rev-vdW-DF2 run on tetragonal YC2 (space group I4/mmm, #139) finished: energy of formation = -0.3 eV per atom [lab value: formation enthalpy = -26 kcal/mol (298.15 K)]
DFT-r2SCAN run on Ho5Si2B8 (space group P4/mbm, #127) finished: bulk modulus = 135 GPa
DFT-r2SCAN run on Y4AgHg3 (space group Im-3m, #229) finished: energy of formation = -0.5 eV per atom
derived from HSE06, and from the study of self-trapping (r2SCAN, with the carrier's self-interaction removed), with any spin-orbit correction run on Na6LiAl3Ge2O12 (space group P1) finished: calculated band gap, with any spin-orbit shift, less the depth of the self-trapped hole's level = 2.03 eV
r2SCAN+rVV10 run on PbHf2GeTe2 (space group P63/mmc, #194) finished: energy of formation = -0.7 eV per atom
DFT-r2SCAN run on BiZn2O2(PO4) (space group Pnma, #62) finished: bulk modulus = 113 GPa
r2SCAN+rVV10 run on PtSb2 (space group Pnnm) finished: energy of formation = -0.5 eV per atom [lab value: PtSb2 (Pa-3): formation enthalpy = -161 kJ/mol (at 298 K, by direct synthesis calorimetry)]
DFT-r2SCAN run on Sc2In2N (space group R-3m) finished: net moment = 0.0 μB per atom
r2SCAN+rVV10 run on CsBiMgTeO6 (space group P312), (10-10) surface (remark: from the mean of two faces 0.3 eV apart; a learned potential puts a cut that couldn't be used 0.26 J/m² lower) finished: semilocal ionisation energy = 4.99 eV, semilocal electron affinity = 1.71 eV
an optimally tuned hybrid (PBE-based, with a spin-orbit correction) run on Cu5In2Al3O10 (space group C2/m) finished: calculated excess of the least direct gap over the band gap, by the optimally tuned hybrid = 0.02 eV
r2SCAN+rVV10 run on In3Te2Se2(10-1) surface (space group C2/m, #12) finished: work function = 4.7 eV
DFT-r2SCAN run on ScCo2RuB2 (space group Cmmm), (131) surface finished: surface energy = 2.4 J/m²
DFT-r2SCAN run on RhIrPt (space group P4/nmm, #129) finished: volume = 14 Å³ per atom
r2SCAN+U run on MgMo2O4(211) surface (space group Fd-3m, #227) (remark: may be polar) finished: surface energy = 1.9 J/m²
r2SCANh run on W3PoTe12O48 (space group P-1, #2) finished: calculated band gap with spin-orbit coupling = 2.68 eV, density = 6.79 g/cm³, energy above competing phases = 36 meV/atom
DFT-r2SCAN run on ordered Mg0.5Zn0.5SiN2(110) surface (space group Pc, #7) (remark: may be polar) finished: surface energy = 2.4 J/m²
DFT-r2SCAN run on Rh8In4Ga4H (space group P4/mmm), no spin finished: energy of formation = -0.5 eV per atom
DFT-r2SCAN run on ScNb2AlB4(10-14) surface (space group P63/mmc, #194) finished: surface energy = 2.8 J/m²
DFT-r2SCAN run on MgPtO2(OH)2 (space group C2/m, #12) finished: energy of formation = -1.4 eV per atom
DFT-r2SCAN run on LiNi4Co4Ga3O16 (space group P-4m2, #115) finished: energy of formation = -1.5 eV per atom
r2SCAN+rVV10 run on Al4Ge3Sb4SiO24 (space group Pmm2) finished: holes' distance to the next band at their edge = 0.69 eV
RPBE run on monoclinic MoO2(10-1) surface finished: adsorption energy of H by RPBE = 0.10 eV
DFT-HSE06 run on Be2GeTe4 (space group I-4) finished: calculated band gap = 0.5 eV
DFT-r2SCAN run on Ni8Si (space group I4/mmm) finished: spin polarisation of the current, negative for the minority spin = 36 %, lowest plasma frequency of any direction = 5.36 eV, highest plasma frequency of any direction = 5.58 eV, resistivity times mean free path = 7.4 10⁻¹⁶ Ω m², resistivity times mean free path, along the best axis = 6.8 10⁻¹⁶ Ω m², resistivity times mean free path, along the worst axis = 7.7 10⁻¹⁶ Ω m²
a search for hops corrected in HSE06 (with a learned potential, which alone relaxed some or all structures) run on MgAl3SnN5 (space group C2221, #20) finished: migration barrier for interstitial Cu along the easiest path, by HSE06 = 1.59 eV
DFT-r2SCAN run on Ta2Ga3Ge (space group Amm2, #38) finished: calculated band gap = 0.0 eV
DFT-r2SCAN run on AcWN3(11-23) surface (space group R3m, #160) (remark: may be polar) finished: surface energy = 1.7 J/m²
r2SCAN+rVV10 run on half-Heusler YPdSb finished: bulk modulus = 99 GPa
DFT-PBEsol run on Nb9Rh26Pd9 (space group Cm) finished: density = 11.79 g/cm³, energy above competing phases = 29 meV/atom, states at Fermi level = 0.72 per eV per atom
r2SCAN+rVV10 run on orthorhombic LiInSe2 finished: binding energy of a hydrogen-like donor = 58.44 meV, orbital radius of a hydrogen-like donor = 15.3 Å, static permittivity that screens a point charge = 8.1
DFT-r2SCAN run on Rb2GeBr4 (space group Pnma, #62) finished: hole self-trapping energy = 0.97 eV, depth of the self-trapped hole's level = 2.26 eV
DFT-r2SCAN run on Ti2ON2 (space group P1, #1) finished: density = 4.43 g/cm³, energy above competing phases = 59 meV/atom, cohesive energy = 6.49 eV/atom